{"formula": "rhombohedral AlGa4Mg2Sr", "sg": "R-3m, rhombohedral", "xc": "r2SCAN", "R(450 nm) [%]": 75, "R(550 nm) [%]": 76, "R(633 nm) [%]": 74, "R(650 nm) [%]": 74}
{"formula": "monoclinic neodymium tantalate", "sg": "P2_1/c, monoclinic", "xc": "r2SCAN", "enthalpy of formation [eV per atom]": -3.48}
{"formula": "orthorhombic BaLiSbS3", "sg": "Pbam, orthorhombic", "xc": "r²SCAN+rVV10 shifted to the HSE06 gap", "refractive index for 589 nm light polarised parallel to the a-axis": 2.46, "b-axis refractive index at 589 nm": 2.42, "index of refraction along c at a wavelength of 589 nm": 2.45}
{"formula": "triclinic C4H7ONICl", "sg": "P-1, triclinic", "xc": "r²SCAN+rVV10", "cell volume per atom [Å³/atom]": 11.7, "expt.": "volume = 12.05 Å³/atom (110 K, diffraction)"}
{"formula": "monoclinic BiLaSr2O6", "sg": "C2/m, monoclinic", "xc": "r²SCAN + spin-orbit coupling", "SOC-induced valence-band spin splitting [meV]": 0.00, "valence-band spin-splitting coefficient α [eV Å]": 0.00, "spin splitting of the conduction band [meV]": 0.00, "conduction band spin splitting parameter αc [eV Å]": 0.00}
{"formula": "MgNi2Si", "sg": "P63/mmc", "xc": "r2SCAN", "average partial charge on magnesium by Bader partitioning [e]": 1.61, "average partial charge on nickel by Bader partitioning [e]": -0.85, "average partial charge on silicon by Bader partitioning [e]": 0.09}
{"formula": "La2RuPt3As4", "sg": "P-4m2", "xc": "r2SCAN", "main component Vzz of the EFG tensor at La [×10²¹ V/m²]": -0.33, "η of the EFG at La": 0.50, "La NQCC (absolute value) [MHz]": 1.63, "highest-frequency La NQR line [MHz]": 0.340, "main component Vzz of the EFG tensor at Ru [×10²¹ V/m²]": -5.92, "η of the EFG at Ru": 0.00}
{"formula": "rhombohedral Cu2BiTlCl6", "sg": "R-3, rhombohedral", "xc": "r²SCAN+rVV10", "n-type DOS effective mass [mₑ]": 0.78, "effective DOS Nc (T = 300 K) [cm^-3]": 1.7e+19, "gap to the next-higher conduction band [eV]": 0.37, "effective mass of holes [mₑ]": 7.7, "mh* (DOS) [mₑ]": 13, "valence band effective density of states Nv at 300 K [cm^-3]": 1.2e+21}
{"formula": "orthorhombic Rh4YSi2", "sg": "Pnma, orthorhombic", "xc": "r2SCAN", "B0 [GPa]": 196}
{"formula": "orthorhombic Mg3K2SiP4", "sg": "C222, orthorhombic", "xc": "r2SCAN", "theoretical Eg [eV]": 1.58}
{"formula": "tetragonal WCuBa2O6", "sg": "I4/mmm, tetragonal", "xc": "r²SCAN shifted to the HSE06 gap", "long-wavelength index of refraction": 2.14, "high-frequency relative permittivity": 4.57, "n(589 nm)": 2.20, "long-wavelength refractive-index anisotropy": 0.171, "birefringence at a wavelength of 589 nm": 0.215, "reciprocal dispersive power": 23}
{"formula": "orthorhombic InBa2SbSe5", "sg": "Cmc2_1, orthorhombic", "xc": "r²SCAN+rVV10", "main component Vzz of the EFG tensor at In [×10²¹ V/m²]": 5.96, "η of the EFG at In": 0.76, "In NQCC (absolute value) [MHz]": 111, "highest-frequency In NQR line [MHz]": 17.7, "main component Vzz of the EFG tensor at Sb [×10²¹ V/m²]": -13.5, "η of the EFG at Sb": 0.08}
{"formula": "monoclinic silver bismuth sulfide", "sg": "C2/c, monoclinic", "xc": "r2SCAN", "n(Ag 4d) per atom summed over filled states": 9.8, "band center ε_4d − E_VBM of occupied Ag states [eV]": -3.15, "n(Bi 6s) per atom summed over filled states": 1.9, "band center ε_6s − E_VBM of occupied Bi states [eV]": -10.46, "n(Bi 6p) per atom summed over filled states": 2.3, "n(S 3p) per atom summed over filled states": 4.7}
{"formula": "monoclinic lithium metaplumbate", "sg": "C2/c, monoclinic", "xc": "r2SCAN", "stiffness coefficient c11 [GPa]": 136, "stiffness coefficient c12 [GPa]": 53.8, "stiffness coefficient c13 [GPa]": 39.0, "stiffness coefficient c22 [GPa]": 195, "stiffness coefficient c23 [GPa]": 63.9, "stiffness coefficient c33 [GPa]": 236}
{"formula": "monoclinic C5H3BrN2S", "sg": "P2_1/c, monoclinic", "xc": "r²SCAN+rVV10", "conduction-band effective mass along b [mₑ]": 2.4, "effective mass of electrons at an angle of 10° to the crystallographic a axis [mₑ]": 4.0, "effective electron mass at 10° to the ab-plane normal [mₑ]": 6.5}
{"formula": "La4SiN2", "sg": "Cmcm", "xc": "r2SCAN", "stiffness coefficient c44 [GPa]": 35.4, "stiffness coefficient c55 [GPa]": 41.9, "stiffness coefficient c66 [GPa]": 38.8}